Simulation summary

We ran PET-OMat-S (machine-learned potential) on the Ga3Al2P2As3 (100) surface in Imm2, No. 44 (film thickness 4.0 Å) and found that its E_surf is 0.54 J/m2.

When the W_Na defect in NaAg2 in Fd-3m, No. 227 (1-in-8 replacement) is calculated with PET-OMAD-S (machine-learned potential), the energy of substitution is 5.62 eV.

When a neutral S vacancy (site 3 of 3) in MoSTe in Cm (27-atom cell, from the pure elements) is calculated with rVV10, the defect formation enthalpy ΔH_f is 3.37 eV.

When the AuTl2 (101) surface in I4/mcm, No. 140 (film thickness 11.4 Å) is calculated with PBE, the average distance from each atom to its closest neighbor is 2.970 Å, the z_max − z_min of the slab's atomic positions is 10.09 Å and the shortest interatomic distance d_min is 2.863 Å.

When In2GaAlP4 in Cm is calculated with PET-MAD-S 1.6 (machine-learned potential), the E_f is -0.49 eV per atom.

We ran PBEsol on the neutral B_i defect in LaHg2 in P6/mmm, No. 191 (36-atom simulation cell, Hg-rich chemical potentials) and found that its defect formation enthalpy ΔH_f is 2.21 eV.

When a sheet of In5GaTe2Se4 is calculated with PBEsol, the electron affinity χ is 4.31 eV.

When TiMoN2 in P-6m2, No. 187 is calculated with PBE, the unit-cell parameter a is 2.868 Å and the unit-cell parameter c is 5.582 Å.

When IrMoO5 in Amm2, No. 38 is calculated with PET-MAD-S 1.6 (machine-learned potential) (remark: without LO-TO splitting), the highest-frequency Γ mode without LO–TO splitting is 877 cm⁻¹.

When the neutral v_N defect (site 2 of 3) in YSc5N6 in P-3m1, No. 164 (supercell of 36 atoms) is calculated with rev-vdW-DF2, the density of states within about 0.4 eV of the Fermi energy is 0.131 states/eV per atom.

When the (110) surface of HgTe in F-43m (4.6 Å film) is calculated with r2SCAN, the calculated minimum direct band gap is 1.551 eV. Experimentally, bulk HgTe (zincblende, F-43m) has a band gap of 0.0 eV (298 K, zero-gap, direct).

When Li9BiSb2 in Immm, No. 71 is calculated with HSE03 (remark: doubtful: it includes the strain energy of another functional's geometry), the Li3Sb–Li3Bi mixing energy (Fm-3m endmembers as reference) is 1.616 meV atom⁻¹.

We ran PBEsol on MgCdZnO3 in P3m1, No. 156 and found that its calculated minimum direct band gap is 1.041 eV.

We ran PBEsol on the (001) surface plane of titanium(IV) oxide (TiO2) in Pnma, No. 62 (film thickness 4.5 Å) and found that its E_surf is 0.80 J/m2. In the lab, TiO2 (rutile, P42/mnm) shows a mean surface energy of 2.2 J/m² (surface enthalpy).

When a two-dimensional (2D) nanosheet of ZrGeTe4 in Cmc21, No. 36 (1 monolayer) is calculated with PBE+D3(BJ), the energy of cleavage is 0.54 J/m2.

We ran AM05 on the (101) surface of NiRu in P4/mmm (17.0 Å film) (remark: doubtful: it includes the strain energy of another functional's geometry) and found that its E_surf is 2.53 J/m2.

We ran LDA on the Te_S defect in a sheet of gallium monosulfide (GaS) (1-in-18 replacement) (remark: doubtful: it includes the strain energy of another functional's geometry) and found that its energy of substitution is 1.10 eV.

When the (11-20) surface of Ni2Al5 in R-3m (4.2 Å film) is calculated with LDA, the average distance from each atom to its closest neighbor is 2.440 Å, the z_max − z_min of the slab's atomic positions is 2.931 Å and the shortest interatomic distance d_min is 2.345 Å.

When a thin film exposing the (110) face of TiNiGe2 (film thickness ~10 Å, plane indexed on the ordered lattice, Pt replacing the outermost Ni atoms) is calculated with r2SCAN+SOC, the calculated bandgap is 0.00 eV.

We ran PBEsol on GeSiO4 in Cmmm, No. 65 and found that its calculated bandgap is 2.58 eV.

When the (001) surface of AgPdMn2As2 in P-4m2 (19.5 Å film) is calculated with PET-OMat-S (machine-learned potential) (remark: not the ground state), the E_surf is 0.54 J/m2.

When a neutral O vacancy in cubic BaZrO3 in Pm-3m (40-atom cell, from the pure elements) is calculated with SCAN (remark: doubtful: it includes the strain energy of another functional's geometry), the defect formation enthalpy ΔH_f is 7.22 eV.

We ran MEAM (force field) on 4H-Ag in P63/mmc and found that its average volume per atom is 16.9 A^3/atom. Experiment gives it a volume of 18.04 Å³/atom (diffraction).

When the MnFe2Co (110) surface in P4mm, No. 99 (film thickness 5.9 Å) is calculated with r2SCAN (remark: doubtful), the electron work function is 4.78 eV.

We ran optB88-vdW on TiMo3C2N2 in P-3m1, No. 164 and found that its density of states within about 0.4 eV of the Fermi energy is 0.375 states/eV per atom.

When the (10-11) surface of AuInSn in R-3m (8.0 Å film) is calculated with PET-OMAD-S (machine-learned potential), the E_surf is 0.66 J/m2.

When the Cu_Co defect in CoPtAl2 in P4/mmm, No. 123 (1-in-8 replacement) is calculated with PBEsol, the density of states within about 0.4 eV of the Fermi energy is 0.442 states/eV per atom, the spin polarization around the Fermi energy is -3.26 %, the net spin magnetisation per cell is 4.098 μB and the maximum spin magnetic moment on a single atom is 0.753 μB.

We ran HSE06@PBE on the (010) surface plane of sinoite (disilicon dinitride oxide) (film thickness 11.0 Å) and found that its calculated bandgap is 4.63 eV.

When the Fe2AlB2 MAB phase (100) surface (film thickness 5.8 Å) is calculated with r2SCAN (remark: doubtful), the electron work function is 4.65 eV.

When a sheet of Hf3SnS6Se2 is calculated with rev-vdW-DF2 (remark: doubtful: it includes the strain energy of another functional's geometry), the ΔE_mix vs. isostructural 2D Sn2S3Se and 2D Hf2S3Se is 42.25 meV atom⁻¹.

We ran LDA on ZrTiSi2 in Pmn21, No. 31 and found that its density of states within about 0.4 eV of the Fermi energy is 0.388 states/eV per atom.

We ran PBEsol on HfGe2Si3N8 in Cm and found that its average volume per atom is 9.7 A^3/atom.